Q: What does HSE06 give for a sheet of rhombohedral BiI3 in R-3 (2 layers)?
A: The calculated smallest direct gap is 3.176 eV.
Experiment gives bulk BiI3 (R-3) a smallest direct gap of 1.96 eV (single crystal, spectroscopic ellipsometry).

Task: estimate the LDA result for a (010) slab of Li3Zn2SbO6 in C2/m, No. 12 (film thickness 4.5 Å).
Answer: calculated smallest direct gap 2.355 eV

Q: What does PBE give for a (11-20) slab of InGaNSb in R3m, No. 160 (film thickness 7.8 Å) (remark: doubtful: the gap is so narrow that the bands may be crossed or inverted)?
A: The calculated smallest direct gap is 0.337 eV.

Task: estimate the revPBE result for a (11-20) slab of MgCdS2 in R-3m, No. 166 (film thickness 15.2 Å).
Answer: calculated smallest direct gap 0.989 eV

Q: What does HSE06 give for a (100) slab of SiGeO4 in P2_1, No. 4 (film thickness 13.2 Å)?
A: The calculated smallest direct gap is 2.710 eV.

Q: What does PBE give for a (010) slab of gamma-tellurium dioxide in P2_12_12_1, No. 19 (film thickness 7.7 Å)?
A: The calculated smallest direct gap is 3.087 eV.
As measured, bulk TeO2 (alpha-TeO2 (paratellurite), P41212) has a smallest direct gap of 3.79 eV (powder, diffuse reflectance spectroscopy).

Q: What does HSE06@PBE give for a two-dimensional (2D) nanosheet of CdTeMoO6 in P-42_1m, No. 113 (thickness 1 layer)?
A: The calculated smallest direct gap is 4.784 eV.
When bulk CdTeMoO6 (tetragonal, P-421m) is measured, the band gap is 3.59 eV.

Q: What does HSE06 give for a (11-20) slab of Cd2AsBr in P3m1, No. 156 (film thickness 4.4 Å)?
A: The calculated smallest direct gap is 2.999 eV.

Task: estimate the PBE result for a (11-20) slab of Cd5SSe2Te2 in R3m, No. 160 (film thickness 6.7 Å).
Answer: calculated smallest direct gap 1.428 eV

Task: estimate the HSE06@PBE result for TlI in Cmcm.
Answer: calculated smallest direct gap 2.534 eV
As measured, TlI (Cmcm) has a band gap of 2.8 eV.

Task: estimate the HSE06@PBE result for a (001) slab of anticotunnite sodium sulfide (film thickness 4.2 Å).
Answer: calculated smallest direct gap 2.482 eV

Task: estimate the PBEsol result for a (010) slab of GaAlB2N4 in Cm, No. 8 (film thickness 4.2 Å).
Answer: calculated smallest direct gap 1.496 eV

Task: estimate the HSE06@PBE result for a two-dimensional (2D) nanosheet of SnMgO2 in Aem2, No. 39 (thickness 1 layer).
Answer: calculated smallest direct gap 3.081 eV

Q: What does HSE06@PBE give for a (001) slab of rock-salt sodium bromide in Fm-3m, No. 225 (film thickness 15.1 Å)?
A: The calculated smallest direct gap is 5.259 eV.
Experimentally, bulk NaBr (rock-salt, Fm-3m) has a band gap of 7.5 eV (approximate).

Task: estimate the HSE06@PBE result for a (110) slab of silicon (film thickness: 7.7 Å, termination: H).
Answer: calculated smallest direct gap 1.852 eV
As measured, bulk Si (Fd-3m) has a smallest direct gap of 3.4 eV (300 K).

Task: estimate the GLLB-SC result for a (100) slab of Al2GaPAs2 in Imm2, No. 44 (film thickness 4.0 Å).
Answer: calculated smallest direct gap 3.259 eV

Q: What does PBE+D3(BJ) give for a two-dimensional (2D) nanosheet of W2S3Se in Pm, No. 6 (N = 2 layers)?
A: The calculated smallest direct gap is 1.659 eV.

Q: What does PBE0@PBE give for a thin film exposing the (110) face of indium arsenide (slab thickness of about 11 Å)?
A: The calculated smallest direct gap is 1.765 eV.

Q: What does HSE06@PBE give for the (111) surface of antifluorite Li2S in Fm-3m (6.6 Å film)?
A: The calculated smallest direct gap is 4.348 eV.

Q: What does WC give for a (010) slab of cotunnite (lead chloride) (film thickness 9.0 Å)?
A: The calculated smallest direct gap is 3.457 eV.
When PbCl2 (Pnma) is measured, the band gap is 4.86 eV (probably a direct gap, at an unstated temperature, from optical spectra, on microcrystals embedded in NaCl).

Task: estimate the HSE06@PBE result for a (110) slab of hafnium silicate in F-43m, No. 216 (film thickness 11.7 Å).
Answer: calculated smallest direct gap 2.571 eV

Q: What does HSE06 give for a (100) slab of GeSi2N4 in P2_1/m, No. 11 (film thickness 13.5 Å)?
A: The calculated smallest direct gap is 2.774 eV.

Task: estimate the HSE06@PBE result for a (11-20) slab of wurtzite magnesium oxide (film thickness 8.3 Å).
Answer: calculated smallest direct gap 4.685 eV
When bulk MgO (rock-salt, Fm-3m) is measured, the band gap is 8.0 eV (approximate value).

Q: What does HSE06 give for a (110) slab of TiSnS4 in Imma, No. 74 (film thickness 5.0 Å)?
A: The calculated smallest direct gap is 1.581 eV.